DFT results

DFT (PBEsol) gives PZT 50/50 (Pb2ZrTiO6) [Pmm2, no. 25] (relaxed from Pm) (remark: without LO-TO splitting) an ω_max(Γ) of 715 cm^-1.

PET-OMat-S (machine-learned potential) gives GeSi4 [R3m, no. 160] (remark: without LO-TO splitting) an ω_max(Γ) of 491 cm^-1.

PBE+D3(BJ) gives Cd2AsCl [P3m1, no. 156] (P = 6 GPa) (remark: without LO-TO splitting) an ω_max(Γ) of 238 cm^-1.

DFT (PBEsol) gives epsilon-iron monosilicide [P2_13, no. 198] (-3% strain applied along the [001] axis) (remark: without LO-TO splitting) an ω_max(Γ) of 499 cm^-1. In the lab, unstrained FeSi (cubic B20, P213) shows a highest zone-centre phonon of 436 cm⁻¹ (Raman scattering).

PET-OMat-S (machine-learned potential) predicts that Fe3Au3O8 [R32] (remark: without LO-TO splitting) has an ω_max(Γ) of 608 cm^-1.

DFT (PBE) gives an atomically thin sheet of WSSe (-2.4% in-plane biaxial strain) (remark: without LO-TO splitting) an ω_max(Γ) of 421 cm^-1.

PET-MAD-S 1.6 (machine-learned potential) gives InAlGaAs3 [Cm] (remark: without LO-TO splitting) an ω_max(Γ) of 362 cm^-1.

DFT (PBEsol) predicts that cubic antiperovskite Ba3NBi (remark: without LO-TO splitting) has an ω_max(Γ) of 109 cm^-1.

MEAM (force field) gives rock-salt aluminum nitride (biaxially strained by -4.5% in the (110) plane, cell otherwise fixed) (remark: without LO-TO splitting) an ω_max(Γ) of 696 cm^-1. In experiments on AlN (F-43m), the highest zone-centre phonon is 646 cm⁻¹ (film, infrared spectroscopic ellipsometry).

PET-MAD-S 1.6+D3(BJ) (machine-learned potential) gives ScInN2 [R-3m] (at 2 GPa) (remark: without LO-TO splitting) an ω_max(Γ) of 625 cm^-1.

DFT (PBEsol) gives SnSiO4 [I-4m2, no. 119] (remark: without LO-TO splitting) an ω_max(Γ) of 847 cm^-1.

PET-MAD-S 1.6+D3(BJ) (machine-learned potential) gives an atomically thin sheet of BiInBr6 (+4.8% in-plane biaxial strain) (remark: without LO-TO splitting) an ω_max(Γ) of 189 cm^-1.

DFT (PBEsol) predicts that TaNbSb2 [Imm2] (remark: without LO-TO splitting) has an ω_max(Γ) of 240 cm^-1.

PET-OMat-S (machine-learned potential) gives Cd2Zn2S3Se [P3m1, no. 156] (remark: without LO-TO splitting) an ω_max(Γ) of 315 cm^-1.

MACE-MPA-0 (machine-learned potential) predicts that AIS (AgInS2) [R-3m, no. 166] (remark: without LO-TO splitting) has an ω_max(Γ) of 246 cm^-1.

DFT-LDA gives an atomically thin sheet of lead monoxide (PbO) (remark: without LO-TO splitting) an ω_max(Γ) of 519 cm^-1.

DFT (PBEsol) gives lanthanum lutetium oxide (LaLuO3) [P3m1, no. 156] (remark: without LO-TO splitting) an ω_max(Γ) of 528 cm^-1.

rev-vdW-DF2 gives tantalum arsenide (TaAs) [I4_1md, no. 109] (biaxially strained by +1.6% in the (001) plane) (remark: without LO-TO splitting) an ω_max(Γ) of 250 cm^-1. As measured, unstrained TaAs (non-centrosymmetric body-centred tetragonal, I41md) has a highest zone-centre phonon of 260.9 cm⁻¹ (single crystal, 300 K, polarized Raman scattering).

vdW-DF-cx gives ZrTa2 [Fd-3m, no. 227] (remark: without LO-TO splitting) an ω_max(Γ) of 226 cm^-1.

DFT (PBE) predicts that B2 ScRu [Pm-3m] (remark: without LO-TO splitting) has an ω_max(Γ) of 208 cm^-1.

DFT (PBE) gives ScCuS2 [P3m1, no. 156] (P = 1.5 GPa) (remark: without LO-TO splitting) an ω_max(Γ) of 364 cm^-1.

DFT (PBE) gives Ca2ZrTiO6 [Fm-3m, no. 225] (remark: without LO-TO splitting) an ω_max(Γ) of 859 cm^-1.

DFT (PBEsol) gives vacancy-ordered double perovskite cesium hexachlorotellurate (remark: without LO-TO splitting) an ω_max(Γ) of 278 cm^-1. As measured, Cs2TeCl6 (Fm-3m) has a highest zone-centre phonon of 289 cm⁻¹ (single crystal, Raman).

PET-OMat-S (machine-learned potential) gives NiCuZn2 [Pmmm, no. 47] (biaxially strained by +2.4% in the (010) plane) (remark: without LO-TO splitting) an ω_max(Γ) of 230 cm^-1.

PET-OMat-S (machine-learned potential) gives an atomically thin sheet of magnesium bromide (MgBr2) (remark: without LO-TO splitting) an ω_max(Γ) of 319 cm^-1.

MACE-MPA-0 (machine-learned potential) gives Ag2CuSn [Pm, no. 6] (remark: without LO-TO splitting) an ω_max(Γ) of 152 cm^-1.

MACE-MPA-0 (machine-learned potential) gives KAlZr2O6 [Fm-3m, no. 225] (remark: without LO-TO splitting) an ω_max(Γ) of 805 cm^-1.

DFT-LDA predicts that Sn3P4 [P63/m] (remark: without LO-TO splitting) has an ω_max(Γ) of 379 cm^-1.

r2SCAN meta-GGA predicts that AgTaS3 [R3c, no. 161] (remark: without LO-TO splitting) has an ω_max(Γ) of 461 cm^-1.

optB88-vdW gives MgZnO2 [P3m1, no. 156] (biaxially strained by +1.5% in the (0001) plane) (remark: without LO-TO splitting) an ω_max(Γ) of 521 cm^-1.

DFT (PBEsol) predicts that cubic HfO2 [Fm-3m] (remark: without LO-TO splitting) has an ω_max(Γ) of 590 cm^-1. Experimentally, HfO2 (P21/c) has a highest zone-centre phonon of 773 cm⁻¹ (Raman scattering).

PET-OMat-S (machine-learned potential) predicts that Ta3W2C5 [C2/m, no. 12] (remark: without LO-TO splitting) has an ω_max(Γ) of 653 cm^-1.